{"formula": "YBiCoS5", "sg": "P1", "xc": "r2SCAN+rVV10", "largest atomic moment [μB]": 2.18, "magnetisation [T]": 0.00, "lead of parallel spins over the best other order [meV per magnetic atom]": -113}
{"formula": "Gd3RuO6", "sg": "Ia-3", "xc": "r2SCAN meta-GGA", "remark": "the magnetic order is undecided", "largest atomic moment [μB]": 6.84, "magnetisation [T]": 0.48, "lead of parallel spins over the best other order [meV per magnetic atom]": -6}
{"formula": "Co2CuGe3", "sg": "Pmc21", "xc": "r2SCAN meta-GGA", "largest atomic moment [μB]": 0.97, "magnetisation [T]": 0.00, "size of the spin polarisation at Fermi level [%]": 0.00}
{"formula": "CuHfSnO5", "sg": "P1", "xc": "r2SCAN+rVV10", "largest atomic moment [μB]": 0.61, "magnetisation [T]": 0.00, "lead of parallel spins over the best other order [meV per magnetic atom]": -68}
{"formula": "NbVSe8", "sg": "P422", "xc": "r2SCAN meta-GGA", "largest atomic moment [μB]": 1.11, "magnetisation [T]": 0.00, "size of the spin polarisation at Fermi level [%]": 0.00, "lead of parallel spins over the best other order [meV per magnetic atom]": -5}
{"formula": "LaMnNi2", "sg": "R-3m", "xc": "r2SCAN meta-GGA", "largest atomic moment [μB]": 3.59, "magnetisation [T]": 0.70, "size of the spin polarisation at Fermi level [%]": 22, "lead of parallel spins over the best other order [meV per magnetic atom]": 41}
{"formula": "Fe8V7O24", "sg": "R3", "xc": "r2SCAN+U", "largest atomic moment [μB]": 3.88, "magnetisation [T]": 0.84, "lead of parallel spins over the best other order [meV per magnetic atom]": -122}
{"formula": "Cs2Cm2O5", "sg": "C2/m", "xc": "r2SCAN meta-GGA", "remark": "the magnetic order is undecided", "largest atomic moment [μB]": 6.28, "magnetisation [T]": 0.00, "size of the spin polarisation at Fermi level [%]": 0.00, "lead of parallel spins over the best other order [meV per magnetic atom]": -14}
{"formula": "K4RuO4", "sg": "I4/m", "xc": "r2SCAN meta-GGA", "largest atomic moment [μB]": 1.85, "magnetisation [T]": 0.28}
{"formula": "Ca3IrO5", "sg": "Pnnm", "xc": "r2SCAN+rVV10", "largest atomic moment [μB]": 0.47, "magnetisation [T]": 0.00, "lead of parallel spins over the best other order [meV per magnetic atom]": -1}
{"formula": "NaV3O6", "sg": "P21/c", "xc": "r2SCAN meta-GGA", "largest atomic moment [μB]": 1.19, "magnetisation [T]": 0.45, "lead of parallel spins over the best other order [meV per magnetic atom]": 14}
{"formula": "Ti4FeC5", "sg": "I4/m", "xc": "r2SCAN meta-GGA", "largest atomic moment [μB]": 2.43, "magnetisation [T]": 0.00, "size of the spin polarisation at Fermi level [%]": 0.00, "lead of parallel spins over the best other order [meV per magnetic atom]": -52}
{"formula": "YFeSc2O6", "sg": "Pc", "xc": "r2SCAN+U", "largest atomic moment [μB]": 3.90, "magnetisation [T]": 0.00, "lead of parallel spins over the best other order [meV per magnetic atom]": -178}
{"formula": "CsCuFe2Se4", "sg": "Ccc2", "xc": "r2SCAN meta-GGA", "largest atomic moment [μB]": 3.40, "magnetisation [T]": 0.00, "lead of parallel spins over the best other order [meV per magnetic atom]": -343}
{"formula": "FeIr", "sg": "R-3m", "xc": "r2SCAN meta-GGA", "largest atomic moment [μB]": 3.06, "magnetisation [T]": 0.00, "size of the spin polarisation at Fermi level [%]": 0.00, "lead of parallel spins over the best other order [meV per magnetic atom]": -119}
{"formula": "Ti4In3B2", "sg": "C2/m", "xc": "r2SCAN meta-GGA", "largest atomic moment [μB]": 1.03, "magnetisation [T]": 0.00, "size of the spin polarisation at Fermi level [%]": 0.00, "lead of parallel spins over the best other order [meV per magnetic atom]": -25}
{"formula": "Sc4B3Bi", "sg": "Cm", "xc": "r2SCAN meta-GGA", "remark": "the magnetic order is undecided", "largest atomic moment [μB]": 0.12, "magnetisation [T]": 0.01, "size of the spin polarisation at Fermi level [%]": 2}
{"formula": "InMoO3", "sg": "R-3", "xc": "r2SCAN+U", "largest atomic moment [μB]": 1.78, "magnetisation [T]": 0.00, "lead of parallel spins over the best other order [meV per magnetic atom]": -99}
{"formula": "CuSc2O4", "sg": "P4/mmm", "xc": "r2SCAN meta-GGA", "largest atomic moment [μB]": 0.41, "magnetisation [T]": 0.00, "size of the spin polarisation at Fermi level [%]": 0.00, "lead of parallel spins over the best other order [meV per magnetic atom]": -7}
{"formula": "Ti3O2", "sg": "I4/mmm", "xc": "r2SCAN+U", "largest atomic moment [μB]": 0.96, "magnetisation [T]": 0.00, "lead of parallel spins over the best other order [meV per magnetic atom]": -211.4}
{"formula": "Co7H", "sg": "R-3m", "xc": "r2SCAN meta-GGA", "largest atomic moment [μB]": 1.98, "magnetisation [T]": 0.00, "size of the spin polarisation at Fermi level [%]": 0.00, "lead of parallel spins over the best other order [meV per magnetic atom]": -13}
{"formula": "Ca2RuO5", "sg": "P21/c", "xc": "r2SCAN+rVV10", "largest atomic moment [μB]": 0.88, "magnetisation [T]": 0.00, "lead of parallel spins over the best other order [meV per magnetic atom]": -8}
{"formula": "RbFeMo2O8", "sg": "P-3", "xc": "r2SCAN+U", "largest atomic moment [μB]": 4.05, "magnetisation [T]": 0.00, "lead of parallel spins over the best other order [meV per magnetic atom]": -2, "measured": "ordered moment 3.9 μB (for Fe, 2 K, neutron diffraction)"}
{"formula": "Fe2(P2O7)Cl2", "sg": "C2", "xc": "HSE06 hybrid DFT", "largest atomic moment [μB]": 3.89, "magnetisation [T]": 0.00, "lead of parallel spins over the best other order [meV per magnetic atom]": -10}